Computed values

Crystal & Space group & measured & Method & Remark & E$_{f}$ [eV/atom] \\
\hline
NiGa2Se4 & I-42m & - & r²SCAN & - & -0.54 \\
rhombohedral ordered Hf$_{0.5}$Zr$_{1.5}$Mo$_{3}$Cr & R3m & - & r²SCAN & - & -0.06 \\
rhombohedral InZnPdBa & R3m & - & DFT-LDA & - & -0.45 \\
trigonal PbScIO$_{6}$ & P312 & - & MS1 & - & -1.56 \\
cubic CuV & Pm-3m & - & GGA-PBEsol & - & 0.30 \\
monoclinic GaYN$_{2}$ & P2/m & - & PET-MAD-S 1.6 (machine-learned potential) & - & -0.98 \\
W2SiC & Imm2 & - & GGA-PBEsol & - & 0.21 \\
cubic InMgSrLa & F-43m & - & PET-OMat-S (machine-learned potential) & - & -0.29 \\
orthorhombic ordered Sn$_{0.75}$Ge$_{0.25}$O$_{2}$ & Immm & - & r²SCAN & - & -1.82 \\
rhombohedral ordered Ca$_{2}$PCl$_{0.5}$I$_{0.5}$ & R-3m & - & HSE & - & -1.69 \\
tetragonal ZnAuYLa & P4mm & - & WC & - & -0.57 \\
trigonal InGaAsBi & P3m1 & - & AM05 & - & -0.09 \\
monoclinic Pb$_{4}$Al$_{4}$Sc$_{3}$Y & Cm & - & r²SCAN & - & -0.33 \\
tetragonal NbAsP & P4/nmm & - & DFT-LDA & - & -0.64 \\
tetragonal Al$_{5}$RhLa & P4/mmm & - & vdW-DF & - & -0.59 \\
tetragonal Al$_{3}$Ti & P4/mmm & Al3Ti (I4/mmm): formation enthalpy = -146.44 kJ/mol (298 K) & PET-OMat-S (machine-learned potential) & - & -0.19 \\
tetragonal GeTe$_{3}$ & P4/mmm & - & SCAN & - & 0.04 \\
KNaSb2O4 & C2 & - & PBEsol+D3(BJ) & doubtful: it includes the strain energy of another functional's geometry & -1.61 \\
rhombohedral GaSb & R-3m & GaSb (F-43m): formation enthalpy = -41.9 kJ/mol & PET-OMat-S (machine-learned potential) & - & -0.07 \\
trigonal Co$_{4}$S$_{3}$OCl$_{4}$ & P3m1 & - & r2SCAN+rVV10 & - & -0.77 \\
NbPdGa & P-6m2 & - & r2SCAN+SOC & - & -0.44 \\
monoclinic ordered MgSe$_{0.125}$S$_{0.125}$Te$_{0.75}$ & Pm & - & DFT-LDA & - & -0.97 \\
monoclinic GePbSi$_{2}$C$_{3}$Sn & Cm & - & DFT-LDA & doubtful: it includes the strain energy of another functional's geometry & 0.63 \\
tetragonal Sr$_{3}$SiO$_{5}$ & I4/mcm & - & DFT-LDA & doubtful: it includes the strain energy of another functional's geometry & -3.41 \\